Calculated properties

Pd2Si in P-62m | r2SCAN | cell volume per atom 14.1 A^3/atom; vs expt.: volume 13.94 Å³/atom (diffraction)
Ge3Sn2SeTe4 in I4mm | PBEsol | cell volume per atom 27.4 A^3/atom
tetragonal CaAgCuSi<sub>2</sub> in #119, P = 1.5 GPa | r²SCAN-L | cell volume per atom 17.4 A^3/atom
triclinic Si<sub>4</sub>S<sub>7</sub>O in #1 | r2SCAN | cell volume per atom 21.5 A^3/atom
rhombohedral Ca<sub>2</sub>BiIO<sub>6</sub> in #146 | SevenNet-0 (machine-learned potential) | cell volume per atom 16.2 A^3/atom
CrNbC2 in Pmm2 | r²SCAN+rVV10 | cell volume per atom 9.9 A^3/atom
LaPdZnPb2 in I-4m2 | PET-OMAD-S (machine-learned potential) | cell volume per atom 24.1 A^3/atom
trigonal Ge<sub>4</sub>SiC<sub>3</sub> in #156 | r2SCAN | cell volume per atom 14.6 A^3/atom